First-principles data

AuZn₅ (space group P6̄2m) | BEEF-vdW (remark: without LO-TO splitting) | top optical phonon 170 cm⁻¹
PbZnBr₂I₂ (space group C2/m) | r2SCAN+D3(BJ) (remark: without LO-TO splitting) | top optical phonon 147 cm⁻¹
CuPbF₆ (space group R3̄) | DFT-PBEsol (remark: without LO-TO splitting) | top optical phonon 463 cm⁻¹
ScCdPt4 (space group F-43m) | DFT-PBEsol (remark: without LO-TO splitting) | top optical phonon 271 cm⁻¹
ordered AlAs₀.₈Sb₀.₂ (space group R3m) | DFT-PBEsol (remark: without LO-TO splitting) | top optical phonon 379 cm⁻¹
ordered AlAs₀.₄Sb₀.₆ (space group R3̄m), -2% (112̄0) biaxial strain | DFT-r2SCAN (remark: without LO-TO splitting) | top optical phonon 295 cm⁻¹
CsLiZnF6 (space group P312), +4.5% shear strain between [11-20] and [1-100] | PET-OMat-S (machine-learned potential) (remark: without LO-TO splitting) | top optical phonon 443 cm⁻¹
Mn₃Pb (space group P6₃/mmc) | DFT-PBEsol (remark: without LO-TO splitting) | top optical phonon 253 cm⁻¹
BiSb₃STe₅ (space group Pm), +2.4% uniaxial deformation along [001], cell otherwise fixed | rVV10 (remark: doubtful: differences from other cells or methods may come from unequal k-meshes, smearings or other settings; without LO-TO splitting) | top optical phonon 164 cm⁻¹
LiAg2SbS4 (space group I-4), -0.5% uniaxial strain along [110] | PET-OMat-S (machine-learned potential) (remark: without LO-TO splitting) | top optical phonon 342 cm⁻¹
Fe₄Al₃ (space group I4/mmm), uniaxially strained by +1.5% along [001] | DFT-PBEsol (remark: without LO-TO splitting) | top optical phonon 370 cm⁻¹
NaYRuH₆ (space group F4̄3m), (111) biaxial strain, ε∥ = -2.4%, ε⊥ = 0 | DFT-r2SCAN (remark: without LO-TO splitting) | top optical phonon 1915 cm⁻¹
SiGe (space group P63mc), -0.5% biaxial strain in the (10-10) plane | DFT-r2SCAN (remark: without LO-TO splitting) | top optical phonon 419 cm⁻¹ [lab value: Si0.5Ge0.5 (diamond-type random alloy, Fd-3m): highest zone-centre phonon 490 cm⁻¹ (film, 300 K, Raman scattering)]
ordered AlP₀.₅Sb₀.₅ (space group R3m), under 2 GPa pressure | DFT-r2SCAN (remark: without LO-TO splitting) | top optical phonon 450 cm⁻¹
GaAlB₂P₄ (space group Amm2) | PET-MAD-S 1.6 (machine-learned potential) (remark: without LO-TO splitting) | top optical phonon 687 cm⁻¹
HfPt₄Se₉Te (space group P3m1) | rVV10 (remark: without LO-TO splitting) | top optical phonon 213 cm⁻¹